DFT results

Within DFT (r2SCAN), ZnTh6S4 (Cmcm) is found to have a shear modulus of 32 GPa and a modulus of elasticity of 87 GPa.
Li2CdTe2 (P3m1) was studied in r2SCAN+rVV10, where its formation enthalpy equals -0.88 eV/atom.
Within DFT (r2SCAN), a Li2InAl(331) slab (F-43m) is found to have a γ_surf of 0.70 J m-2.
SnAs2 (Pbam) (temperature: 900, bands: hse06, carriers: holes, doping: 19) was studied in AMSET without the carriers' screening of phonons (r2SCAN's bands fitted to HSE06's, with spin-orbit coupling), where its hole mobility at 900 K (AMSET) equals 26 cm2/V·s, its AMSET hole mobility along the second-best axis at 900 K equals 15 cm2/V·s, its Fröhlich scattering fraction for holes in the impurity-free crystal at 900 K equals 72 %, its intrinsic hole–polar-phonon scattering rate at 900 K equals 42.4 per ps, its hole mobility at p = 10¹⁹ cm⁻³ and 900 K (AMSET) equals 20 cm2/V·s and its electrical conductivity σ computed with AMSET for 10¹⁹ cm⁻³ hole doping at 900 K equals 33 S/cm.
Nb4C2NCl2 (P-3m1) (spin-orbit: if heavy) was studied in isotropic Eliashberg theory in r2SCAN, where its superconducting transition temperature from isotropic Eliashberg theory equals 17.6 K.
Ra2BaCoO4(O2) (C2/c) was studied in r2SCAN+U, where its mass density equals 6.78 g/cm3 and its energy relative to competing phases equals 50 meV atom⁻¹.
CaHg(O2)2 (P2_1/c) was studied in hybrid DFT (HSE06), where its calculated band gap E_g equals 2.38 eV.
Within DFT (r2SCAN), Na2InBO4 (I-4) is found to have a shear modulus of 33.1 GPa and a modulus of elasticity of 88.3 GPa.
Within r2SCAN+rVV10, Cd2(BF4)As (I-42d) is found to have a formation enthalpy of -2.06 eV/atom.
LiCr(CO3)2 (R-3) was studied in r2SCAN+U, where its calculated band gap E_g equals 3.34 eV.
Within r2SCAN's bands fitted to HSE06's (with spin-orbit coupling), Hg2GeTe4 (I-4) (temperature: 600, bands: hse06, carriers: holes, doping: 19) is found to have an E_CBM − E_VBM of the bands used (HSE06+SOC) of 0.54 eV.
Experimentally, KTaO3 (Pm-3m) has a formation enthalpy of -1408 kJ/mol, or -2.919 eV/atom (perovskite, powder, calorimetry). KTaO3 (Pm-3m) was studied in DFT (r2SCAN), where its formation enthalpy equals -2.94 eV/atom.